DFT (r2SCAN) predicts that RbBe2PS in I4mm has a magnetic moment of 0.00 μB per atom.

r²SCAN+U predicts that Co5O6 in C2/m, no. 12 has a volume of 10.1 Å³ per atom.

hybrid DFT (HSE06) predicts that BaSrPb in Pnma, no. 62 has a magnetic moment of 0.00 μB per atom.

DFT (PBE) predicts that NaH in F-43m, no. 216 has a shear modulus of 7 GPa and a Young's modulus of 19 GPa.

r²SCAN+rVV10 predicts that CdPtCl6 in R3, no. 146 has a volume of 24.7 Å³ per atom.

DFT (r2SCAN) predicts that EuCd2Sb2 in P-3m1, no. 164 has a volume of 29.9 Å³ per atom.

r²SCAN+U+rVV10 gives FrRaCrF5 in I4/mmm, no. 139 a formation energy of -3.25 eV per atom.

r²SCAN+rVV10 gives Sb2O3 in Cmc21, no. 36 (without spin polarization) a volume of 17.2 Å³ per atom. Measurements on Sb2O3 (Fd-3m) find a volume of 17.34 Å³/atom (diffraction).

DFT (r2SCAN) predicts that LaAuSn in P63/mmc, no. 194 has a formation energy of -0.93 eV per atom.

PBEsol+DMFT at 600 K, paramagnetic gives FeS in Pnma, no. 62 (double counting: following, kelvin: 600) a gap of the paramagnet by DMFT of 0.0 eV, a paramagnet's largest lasting local moment along one axis by DMFT of 3.6 μB and a largest instantaneous local moment along one axis by DMFT of 3.66 μB. Experimentally, FeS (phase not stated) has a band gap of 0.1 eV.

DFT (r2SCAN) predicts that LiGaB2O5 in P-1, no. 2 has an electronic permittivity by r2SCAN of 2.97.

DFT (r2SCAN) gives LiNdMg2 in Fm-3m, no. 225 a formation energy of -0.02 eV per atom.

DFT (PBE) predicts that HoAl in Pbcm, no. 57 has a density of 6.88 g/cm³, an energy above competing phases of -10 meV/atom and a states at Fermi level of 0.75 per eV per atom. In the lab, HoAl (Pbcm) shows a density of 6.892 g/cm³ (X-ray density).

DFT (r2SCAN) gives SmMg5Tl3 in Amm2, no. 38 a volume of 24.3 Å³ per atom.

DFT (r2SCAN) predicts that KMn3CuP3 in P4/nmm, no. 129 has a density of 4.02 g/cm³, a cohesive energy of 3.63 eV/atom and a states at Fermi level of 0.34 per eV per atom.

DFT (r2SCAN) gives LaLuAl2O6 in Pmn21 a computed band gap of 5.64 eV.

r²SCAN+rVV10 gives CsI·2H2O in P4mm, no. 99 a volume of 19.1 Å³ per atom.

r²SCAN+rVV10 gives Rb2CuBeCl6 in P21/m, no. 11 a density of 2.63 g/cm³, an energy above competing phases of 89 meV/atom and a cohesive energy of 3.40 eV/atom.

DFT (r2SCAN) gives ZrNH in F-43m, no. 216 a formation energy of -1.29 eV per atom.

DFT (r2SCAN) gives Rb2Ag7 in P-3m1, no. 164 a computed band gap of 0.00 eV.

DFT (r2SCAN) predicts that Lu2YIr in Pnma, no. 62 has a Bader charge of Ir of -3.13 e.

r²SCAN+rVV10 gives Zr2SiN3Cl3 in P31m, no. 157 a volume of 16.9 Å³ per atom.

DFT (r2SCAN) predicts that BaZn2N2 in I41/amd, no. 141 has a shear modulus of 26 GPa and a Young's modulus of 69 GPa.

DFT (r2SCAN) predicts that AgI in P42/mmc has a magnetic moment of 0.00 μB per atom.

DFT (PBE) gives Lu3O3(BO3) in P63/m a volume of 14.0 Å³ per atom.

DFT (r2SCAN) gives Li2ZrP2 in P-3m1 a density of 3.25 g/cm³, an energy above competing phases of -23 meV/atom, a cohesive energy of 4.21 eV/atom and a states at Fermi level of 0.03 per eV per atom.

DFT (PBE) gives La2ScO4 in Cmce, no. 64 a formation energy of -3.19 eV per atom.

r²SCAN+rVV10 predicts that BiRuSe in P21/c, no. 14 has a formation energy of -0.32 eV per atom.

DFT (r2SCAN) predicts that Na2BeSi in Cmcm, no. 63 has a magnetic moment of 0.00 μB per atom.

DFT (PBEsol) predicts that Ba2CrNpO6 in Fm-3m, no. 225 has a formation energy of -2.79 eV per atom.

DFT (r2SCAN) predicts that NaMgSc3F12 in P3, no. 143 has a formation energy of -3.96 eV per atom.

r²SCAN+rVV10 predicts that FeF2 in P-3m1, no. 164 has a largest atomic moment of 3.45 μB and a magnetisation of 0.00 T. Measurements on FeF2 (amorphous) find a saturation moment per atom of 1.3 μB (film, approximate; saturated at high field, below 21 K, magnetization). Measurements on FeF2 (rutile, P42/mnm) find an ordered moment of 4.05 μB (powder, for Fe, neutron diffraction).